First-principles data

Within GFN1-xTB (tight binding), 2H-SiC is found to have a volume per atom of 11.3 Å³/atom. As measured, it has a volume of 10.34 Å³/atom (diffraction). Te1 Zn1 (+1% biaxial strain in the (111) plane) was studied in bond-order (force field), where its volume per atom equals 27.7 Å³/atom. When unstrained Te1 Zn1 (F-43m) is measured, the volume is 28.22 Å³/atom (diffraction). TiNi2B in Fm-3m was studied in SevenNet-0 (machine-learned potential), where its volume per atom equals 10.0 Å³/atom. TlSbTe2 in R-3m was studied in LDA, where its volume per atom equals 31.0 Å³/atom. Experiment gives it a volume of 32.93 Å³/atom (diffraction). wurtzite InN in P63mc (-1.2% biaxial strain in the (0001) plane) was studied in PBEsol, where its volume per atom equals 15.2 Å³/atom. Experimentally, unstrained InN (P63mc) has a volume of 15.39 Å³/atom (diffraction). rock-salt LaS in #225 was studied in r2SCAN, where its volume per atom equals 25.5 Å³/atom. Measurements on LaS (Fm-3m) find a volume of 24.24 Å³/atom (diffraction). Within r2SCAN, alpha-Hf is found to have a volume per atom of 22.2 Å³/atom. In experiments on Hf (P63/mmc), the volume is 22.38 Å³/atom (diffraction). NaCl-type SnAs (at 1.5 GPa) was studied in optB88-vdW, where its volume per atom equals 24.9 Å³/atom. Within PET-OMat-S (machine-learned potential), half-Heusler LiZnP is found to have a volume per atom of 15.8 Å³/atom. When it is measured, the volume is 16.08 Å³/atom (diffraction). Within MACE-MPA-0 (machine-learned potential), Ge1 Mo1 Ti1 in #160 (remark: doubtful: it relaxed to a cell whose proportions differ from the given one's by over 8%) is found to have a volume per atom of 16.0 Å³/atom. Within LDA, Cd2 Te3 Zn1 in #119 is found to have a volume per atom of 30.9 Å³/atom. GaBNAs in P-6m2 (-0.5% biaxial strain in the (0001) plane) was studied in PET-OMAD-S+D3(BJ) (machine-learned potential), where its volume per atom equals 15.0 Å³/atom. B2 Pd1 W2 in #71 was studied in r2SCAN, where its volume per atom equals 11.3 Å³/atom. Within MACE-MPA-0 (machine-learned potential), Ti1 W2 in #164 is found to have a volume per atom of 16.1 Å³/atom. ordered Ba0.25Ca0.75S in #221 was studied in AM05, where its volume per atom equals 25.7 Å³/atom. N1 Ni3 in #182 was studied in PBEsol, where its volume per atom equals 9.5 Å³/atom.